formula  symmetry  case  theory  remark  result  experimental value
RhCu7  Fm-3m  neutral Cu vacancy (next to 10 Cu and 2 Rh), 32-atom cell  LDA  -  density of states N(E) averaged over approximately EF ± 0.4 eV 0.505 states/eV per atom  -
Co1 Ni2 Pt2  R3m, No. 160  (11-20) surface, 5.3 Å film  MACE-MPA-0 (machine-learned potential)  -  surface energy per unit area 2.06 J m⁻²  -
Ru1 Si3 Th1  I4mm, No. 107  -  HSE06  -  computed E_gap 0.00 eV  -
U2Ir2Sn  P4/mbm  -  HSE06  -  magnetization M 0.86 Bohr magnetons per atom  -
Cu3V2O8 (copper(II) orthovanadate)  P21/c, No. 14  -  HSE06  not the ground state; doubtful  computed max. energy gap near EF 2.668 eV  Cu3V2O8 (P-1): band gap 2.18 eV (powder, diffuse reflectance)
Ag2 Cu1 Ni1 O4  P2/m, No. 10  -  r2SCAN  -  unit-cell edge length a 5.085 Å; b-axis length 2.951 Å; lattice parameter c 6.377 Å  -
Sr2In2Bi2As  C2/m  neutral In vacancy, 28-atom cell  r2SCAN  -  density of states N(E) averaged over approximately EF ± 0.4 eV 0.311 states/eV per atom  -
N2 Ta1 Y1  R-3m, No. 166  (10-10) surface, 3.7 Å film  PBEsol  -  computed E_gap 0.00 eV  -
Au1 La1 O1  P4/nmm, No. 129  -  r2SCAN  -  enthalpy of formation -2.41 eV atom⁻¹  -
Al1 Be2 Ga1 N6 Si2  P1, No. 1  -  PBEsol  -  effective mass of electrons 0.38 m0  -
B1 yttrium(III) nitride  -  Ce_Y, 1 in 16  PBEsol  -  unit-cell edge length a 4.862 Å; ⟨dNN⟩ (dopant site, 6-fold coordination) 2.411 Å; ΔV/V (per-atom volumes) 0.349 %  -
Ba1 Li2 Mg2 Si2  R-3m, No. 166  -  r2SCAN  -  density of states N(E) averaged over approximately EF ± 0.4 eV 0.111 states/eV per atom  -